How well do first-principles methods describe C9H4OF4 (P1)?

Volume. Calculations give 10.28 Å³/atom with r2SCAN+rVV10. Experiment gives 11.08 Å³/atom (120 K, diffraction).